First-principles data

| Crystal | Space group | Case | Method | Result | experiment |
|---|---|---|---|---|---|
| V13Cu3 | P4/mmm, #123 | - | MACE-MPA-0 (machine-learned potential) | elastic stiffness constant C44 64.33 GPa; ν (Hill average) 0.353; v_L (polycrystal) 5.817 km s⁻¹; polycrystalline transverse sound velocity 2.775 km s⁻¹; θ_D from the mean sound velocity 395.2 K | - |
| ZrCoH3 | Cmcm | no spin | r²SCAN | theoretical energy band gap 0.00 eV | - |
| MnP-type CrP | - | -4.5% (100) biaxial strain | GGA-PBE | a-axis length 5.530 Å; b 2.925 Å; lattice parameter c 5.675 Å; ρ 6.003 g cm⁻³; average nearest-neighbour interatomic distance 2.300 Å; min. Cr–1NN distance 2.300 Å | CrP (Pnma): a = 5.36, b = 3.11, c = 6.02 Å (on the paper's own axes); unstrained CrP (MnP type, Pnma): density = 5.46 g/cm³ (powder, direct density measurement) |
| PbSi5C2Ge4 | Pm | - | GGA-PBEsol | formation energy 0.27 eV atom⁻¹ | - |